Compound  Symmetry  Case  measured  Method  Remark  Result
hexagonal Ba₃Ca₃As₂P₄  P6̄2m  -  -  rMS-RPBEl  doubtful: it includes the strain energy of another functional's geometry  formation energy -1.09 eV/atom
tetragonal HgZnO₂(110) surface  I4̄2d  7.0 Å thick  -  r²SCAN  -  ionization potential 6.28 eV
KSO4  P-1  -  formation enthalpy -1903 kJ/mol for K2S2O8 (298 K, solution calorimetry)  MACE-MPA-0 (machine-learned potential)  doubtful: it relaxed to a cell whose proportions differ from the given one's by over 8%  formation energy -1.66 eV/atom
hexagonal TaRuGe  P6̄m2  -  -  GGA-PBEsol  -  volume 15.1 Å³/atom
Mg2Zn3Se4Te  R3m  -  -  HSEsol+SOC  -  calculated band gap 1.12 eV
In5Ga3P5Sb3  P1  -  -  OFR2  -  calculated gap between filled and empty levels 0.026 eV
B7N5P2  R3m  -  -  MS-PBEl  doubtful: it includes the strain energy of another functional's geometry  formation energy -0.51 eV/atom
MgCd5S2Te4  P3m1  Sb substituting for Te (site 3 of 4), 1 in 12  -  DFT-LDA  doubtful: it includes the strain energy of another functional's geometry  substitution energy 1.38 eV
PdNiGe2  P21/m  (010) surface, 3.5 Å film  -  HISS  -  calculated band gap 0.00 eV
monoclinic NbMo₂Se₆  Cm  -  -  TM  doubtful: it includes the strain energy of another functional's geometry  formation energy -0.79 eV/atom
Pt2GaSi  P21/m  (001) surface, 18.7 Å film  -  r2SCAN+SOC  -  density of states within about 0.2 eV of the Fermi level 0.290 states/eV per atom
AuAlClBr₃  -  sulfur substitutional on bromine (SBr) (site 2 of 3) in a sheet, substitution level 1/18  -  r²SCAN  -  lattice constant a 6.407 Å; lattice constant b 6.884 Å; height between the outermost atoms 3.912 Å; mean distance from the doped site to its 2 nearest neighbours 2.243 Å; change in area per atom -1.044 %
tetragonal Pd₅CdP  P4/mmm  sulfur substitutional on phosphorus (SP), substitution level 1/4  -  GGA-PBEsol  -  substitution energy 1.02 eV
ZrTiO₄  -  (110)-oriented film, approximately 7 Å in thickness, {100}-oriented with respect to the parent tetragonal axes  -  GGA-PBEsol  -  electron affinity 4.87 eV
hexagonal KCuS  P6₃/mmc  neutral copper on the sulfur site (CuS), 24 atoms/cell  -  DFT-LDA  doubtful  net spin moment of the cell 0.000 μB; largest spin moment on one atom 0.000 μB
Zr3Ti3GaSb2  P-62m  Bi substituting for Sb, 1 in 6  -  DFT-LDA  -  density of states within about 0.4 eV of the Fermi level 0.643 states/eV per atom